DFT results

Crystal; Symmetry; System; measured; Method; Remark; Result
K₂Mn₂O₃; P2₁/c; -1.5% (100) biaxial strain; -; LDA; -; net magnetic moment μ 1.43 μB per atom
Fe₂OF₃; Cmcm; -; -; PBE; not the ground state; maximum first-shell Fe–neighbour separation r_max 2.150 Å
cubic PbTiO3; Pm-3m; -; "a = 3.97 Å (cubic); PbTiO3 (P4mm): density 7.9 g/cm³ (single crystal)"; PBE; -; "cell length a 3.969 Å; crystal density 8.050 g/cm^3; mean nearest-neighbour distance 2.149 Å; shortest Ti–neighbor distance in the first coordination shell 1.984 Å; maximum first-shell Ti–neighbour separation r_max 1.984 Å"
Ag (elemental silver); -; -; bulk modulus 103.6 GPa (single crystal, from (C11+2C12)/3, ultrasonic); PBE; -; bulk modulus B0 93 GPa
BaSrHfTiO6; Pmm2; -1.5% biaxial strain in the (001) plane; -; LDA; -; "cell length a 5.542 Å; b-axis lattice constant 5.546 Å; length of lattice vector c 4.105 Å; crystal density 7.205 g/cm^3; mean nearest-neighbour distance 2.078 Å; shortest Hf–neighbor distance in the first coordination shell 2.020 Å"
ordered CuTe₀.₅Se₀.₅; P3m1; -; -; r2SCAN; -; average DOS within approximately ±0.4 eV of the Fermi level 0.341 states/eV per atom
KBaI₃; P4/mbm; -; -; PBE; -; formation energy -1.74 eV atom⁻¹
Fe5Pt2Ni3; P4/mmm; -1% biaxial strain in the (001) plane; -; WC; -; "average DOS within approximately ±0.2 eV of the Fermi level 0.685 states/eV per atom; degree of spin polarisation around EF -40.43 %; maximum local spin moment 2.695 μB"
LiAgSiO₃; Pmm2; -; -; r2SCAN; doubtful: it includes the strain energy of another functional's geometry; formation energy -2.01 eV atom⁻¹
ordered W₀.₂₅Mo₀.₇₅S₂; Pmm2; -1.5% (010) biaxial strain; -; PBE+D3(BJ); -; calculated Eg 0.82 eV
MgZnGaAl₃O₈; R3m; +0.8% (0001) biaxial strain; -; PBE; -; calculated Eg 3.87 eV
AlB5N6; P3m1; -; -; GFN1-xTB (tight binding); -; calculated lowest direct bandgap 0.880 eV
Si₂GeC; Cm; under an applied pressure of 8 GPa; -; PBEsol; -; "cell length a 12.32 Å; b-axis lattice constant 3.342 Å; length of lattice vector c 6.061 Å; crystal density 4.132 g/cm^3; mean nearest-neighbour distance 2.001 Å; shortest Ge–neighbor distance in the first coordination shell 2.254 Å"
Hf₂Ta₃NbN₆; P6̄m2; -; -; r2SCAN; -; formation energy -1.43 eV atom⁻¹
Pb2SeCTe5; P3m1; -; -; rev-vdW-DF2; -; formation energy 0.38 eV atom⁻¹
Pt₂Hg₂O₇; Fd3̄m; same cell size and shape as Ru₂Hg₂O₇; -; PBE; doubtful: the average over energy may be far from the value at the Fermi level itself, and can even change the other way; average DOS within approximately ±0.4 eV of the Fermi level 0.492 states/eV per atom
Ta2Mo2SeTe7; P3m1; -; -; r2SCAN; doubtful: it includes the strain energy of another functional's geometry; formation energy -0.40 eV atom⁻¹
MgGeN₂ (magnesium germanium nitride); P3m1; -2.25% (0001) biaxial strain; -; PBEsol; -; "E_strained − E_unstrained 13.59 meV atom⁻¹; mean biaxial stress (tension positive) -7.931 GPa"
ordered W₀.₅Mo₀.₅; Pmmm; -1.5% (100) biaxial strain; -; EAM (force field); -; atomic volume 15.6 A^3/atom
TiZrMoSi6; P2; -; -; PET-MAD-S 1.6 (machine-learned potential); -; formation energy -0.45 eV atom⁻¹
Cd₄CoO₅; C2/m; -; -; PBE+U; -; atomic volume 12.9 A^3/atom
PdAu6BiIn2; P3m1; -; -; r2SCAN; -; average DOS within approximately ±0.2 eV of the Fermi level 0.360 states/eV per atom
ZnSnSi₂O₇; C2; -; -; LDA; -; calculated Eg 2.84 eV
YScAlN₃; Imm2; -; -; PET-MAD-S 1.6 (machine-learned potential); -; atomic volume 11.6 A^3/atom
hexagonal GST-225; P3̄m1; -; a = 4.22, c = 17.17 Å (HCP), density 6.441 g/cm³ (trigonal, X-ray density); rev-vdW-DF2; -; "cell length a 4.276 Å; length of lattice vector c 17.12 Å; crystal density 6.287 g/cm^3; mean nearest-neighbour distance 3.002 Å"
GaAlAsSb; Pmm2; same cell size and shape as GaAlPSb; -; PET-MAD-S 1.6 (machine-learned potential); -; lowest q = 0 optical phonon frequency ν_opt (minus sign if imaginary) 67.84 cm⁻¹
RuNiCu2; P4/mmm; -; -; PET-OMat-S (machine-learned potential); -; "VRH shear modulus G 52.70 GPa; modulus of elasticity (Hill average) 142.9 GPa; second-order elastic constant C11 205.7 GPa; second-order elastic constant C12 160.3 GPa; second-order elastic constant C13 147.0 GPa; second-order elastic constant C33 181.1 GPa"
HfPtS2Se2; P2/m; -; -; optB88-vdW; -; atomic volume 22.8 A^3/atom
HfTiGe₂O₈; Cm; -; -; PBEsol0; -; calculated Eg 5.21 eV
cubic lead hafnium oxide; -; at 4 GPa, starting from Pmmm; PbHfO3 (perovskite, Pbam) at ambient pressure: band gap 3.4 eV (optical measurement); PBEsol0; -; calculated Eg 4.13 eV
Gd3ZnC; Pm-3m; -; -; PBE; -; formation energy -0.25 eV atom⁻¹
ordered Ge₀.₄Si₀.₆; C2/m; -; -; PBE; -; atomic volume 21.6 A^3/atom